DFT results

| crystal | space group | case | functional | remark | result | lab value |
|---|---|---|---|---|---|---|
| CaAl2C2 | No. 164 | - | HSE06 hybrid DFT | - | computed band gap 1.6 eV | - |
| GaCl2Br | No. 12 | - | HSE06+D3 | - | computed direct band gap 5.125 eV | - |
| Mg2In2O5 | No. 160 | uniaxial strain ε = +3% along [0001] | r2SCAN meta-GGA | - | lowest ω_opt(Γ) (< 0 if imaginary) 64.69 1/cm; average high-frequency dielectric constant 3.661; long-wavelength index of refraction (isotropic average) 1.913; birefringence (ne − no) -0.050 | - |
| titanium dioxide-B | - | - | DFT (PBEsol) | - | lowest ω_opt(Γ) (< 0 if imaginary) 120.0 1/cm; average high-frequency dielectric constant 6.075; long-wavelength index of refraction (isotropic average) 2.465 | TiO2 (anatase, I41/amd): refractive index 2.55 (visible); TiO2 (rutile, P42/mnm): electronic permittivity 7 (single crystal, direction not clearly stated) |
| MgPt2Al | No. 123 | - | DFT-LDA | doubtful | mean magnitude of the group velocity on the Fermi surface 9.829 10⁵ m/s | - |
| rhombohedral barium bismuthate | - | - | r2SCAN meta-GGA | doubtful: the cell's symmetry or starting geometry may have kept it from a lower structure; without LO-TO splitting | maximum zone-center phonon frequency (no LO-TO splitting) 518 1/cm | BaBiO3 (monoclinic distorted perovskite, C2/m): highest zone-centre phonon 570 cm⁻¹ (Raman scattering) |
| K2CdBr3Cl | No. 8 | - | DFT (PBEsol) | - | bulk modulus B0 16 GPa | - |
| ZnHfF6 | R-3 | - | r2SCAN meta-GGA | - | CBM effective mass 0.57 m0 | - |
| TiTaAlC | No. 187 | - | r2SCAN meta-GGA | - | electron-phonon resistivity at 300 K 21 micro-ohm cm | - |
| In3Al2P3As2 | No. 160 | at 1.5 GPa | r2SCAN meta-GGA | - | cell volume per atom 24 Å³ per atom | - |
| Mg6GaAl | No. 123 | - | DFT (PBEsol) | doubtful: the k-mesh, or the interpolation on it, may be too coarse | electronic density of states near the Fermi level (within about 0.2 eV) 0.395 states/eV per atom | - |
| SrN6 | No. 70 | at 5 GPa | PET-MAD-S 1.6 (machine-learned potential) | - | lowest ω_opt(Γ) (< 0 if imaginary) -30.20 1/cm | - |